Simulation summary

With DFT-PBEsol, we obtain for CsRbTe (space group P4/nmm) (+3% biaxial strain in the (001) plane) a theoretical bandgap energy of 1.8 eV.

Calculations on NbRh3 (space group Pm-3m) with HSEsol yield a theoretical bandgap energy of 0.0 eV.

With DFT-HSE06, we obtain for SrHfSe3 (space group P-1) (on the lattice of BaHfSe3) a theoretical Eg^dir of 1.270 eV.

With WC, we obtain for rock salt zinc monosulfide (space group Fm-3m) (remark: without LO-TO splitting) a top zone-centre optical mode of 111 cm^-1. Measurements on ZnS (F-43m) find a highest zone-centre phonon of 277.5 cm⁻¹ (16 K, Raman scattering).

Calculations on LaNi2PC (space group Cmcm) (on the lattice of LaNi2PN) with optPBE-vdW yield an electronic DOS in a window of about ±0.2 eV centered on the Fermi energy of 0.763 states/eV per atom.

With PET-MAD-S 1.6 (machine-learned potential), we obtain for YRu2Ga3 (space group P6/mmm) a VRH shear modulus G of 63.35 GPa, a VRH-averaged elastic modulus E of 164.9 GPa, an elastic stiffness constant C11 of 187.9 GPa, an elastic stiffness constant C12 of 98.43 GPa, an elastic stiffness constant C13 of 102.2 GPa and an elastic stiffness constant C33 of 291.3 GPa.

Calculations on orthorhombic copper germanium selenide (-1% biaxial strain in the (001) plane) with DFT-r2SCAN (remark: without LO-TO splitting) yield a top zone-centre optical mode of 274 cm^-1.

With TPSS, we obtain for TiRuAs (space group P-62m) (remark: doubtful: it includes the strain energy of another functional's geometry) a ΔHf of -0.7 eV/atom.

With DFT-PBEsol, we obtain for SrAuCuSi2 (space group I-4m2) (-1.6% uniaxial strain along [001]) an electronic DOS in a window of about ±0.2 eV centered on the Fermi energy of 0.315 states/eV per atom, a strain energy Es of 1.765 meV per atom and a σ_uniaxial (tensile > 0) of -2.006 GPa.

With DFT-PBEsol, we obtain for InAlSb2 (space group R3m) a lowest zone-center optical phonon frequency (negative if imaginary) of 28.52 cm^-1.

Calculations on PbSi2CGe2 (space group Imm2) with PET-MAD-S 1.6 (machine-learned potential) yield an atomic volume of 21 Å3/atom.

With DFT-PBEsol, we obtain for δ′-NbN (space group P63/mmc) (-0.5% biaxial strain in the (11-20) plane) (remark: without LO-TO splitting) a top zone-centre optical mode of 670 cm^-1.

With MACE-MPA-0 (machine-learned potential), we obtain for RbScGeCl6 (space group P312) (-1.5% biaxial strain in the (10-10) plane) an atomic volume of 32 Å3/atom.

With DFT-r2SCAN, we obtain for In2AlGaTe4 (space group P1) (remark: doubtful) an ε∞ (isotropic average) of 11.66 and a n_avg (long-wavelength limit, mean over directions) of 3.415.

With DFT-PBEsol, we obtain for Ag2Ga2S3Te (space group C2) (-0.75% biaxial strain in the (010) plane) a strain energy Es of 0.528 meV per atom and a mean biaxial stress (tension positive) of -0.491 GPa.

With DFT-HSE06, we obtain for LuTaS4 (space group C2/c) a theoretical Eg^dir of 1.397 eV and a hole effective mass (harmonic mean over directions) of 0.397 m_0.

Calculations on Y6Cr2InN3 (space group C2/m) with DFT (LDA) (remark: not the ground state) yield a total magnetic moment per atom of 0.7 μB per atom.

Calculations on Ba6SrCa2Zn3 (space group Cmm2) with PET-OMAD-S (machine-learned potential) yield a polycrystalline transverse sound velocity of 1.579 km s⁻¹ and an elastic Debye temperature θD of 151.2 K.

With DFT-PBEsol, we obtain for NaLi2P (space group R3m) (remark: without LO-TO splitting) a top zone-centre optical mode of 477 cm^-1.

Calculations on V6Mo3MnCr2 (space group Cmmm) (+2.4% uniaxial strain along [010]) with DFT (LDA) yield an electronic DOS in a window of about ±0.4 eV centered on the Fermi energy of 0.789 states/eV per atom.

With DFT-r2SCAN, we obtain for K2RbYI6 (space group R3) an atomic volume of 49 Å3/atom.

With DFT (LDA), we obtain for Sc2GeSb2Te7 (space group P-3m1) (remark: doubtful: the gap is so narrow that the bands may be inverted) a CBM effective mass of 0.73 m_0.

With DFT-PBEsol, we obtain for Cs2PdCl4 (space group P4/mmm) an atomic volume of 36 Å3/atom. As measured, it has a volume of 36.76 Å³/atom (diffraction).

Calculations on SrPdH6 (space group R-3m) (-2.25% uniaxial strain along [0001], other dimensions held) with DFT (LDA) yield an ε∞ (isotropic average) of 5.782, a n_avg (long-wavelength limit, mean over directions) of 2.405 and a birefringence n∥ − n⊥ relative to the optic axis of 0.095.